Computed values

Crystal  Symmetry  Case  Functional  Result  experiment
triclinic LN (LiNbO3)  P-1, No. 2  -  r2SCAN+D3(BJ)  atomic volume 12.1 Å³ per atom  LiNbO3 (R3c): volume = 10.61 Å³/atom (293 K, diffraction)
AgZn2InSe4  I-42m  -  PET-MAD-S 1.6 (machine-learned potential)  K_0 55 GPa  -
monoclinic Ag2La2N3O  Pm, No. 6  -  DFT-r2SCAN  formation energy -0.64 eV/atom  -
2H-NbSe2  P63/mmc  +3% biaxial strain in the (0001) plane  GFN1-xTB (tight binding)  density of states N(E) averaged over approximately E_F ± 0.2 eV 1.621 states/eV per atom; mean in-plane stress σ_∥ (positive = tensile) 2.825 GPa  -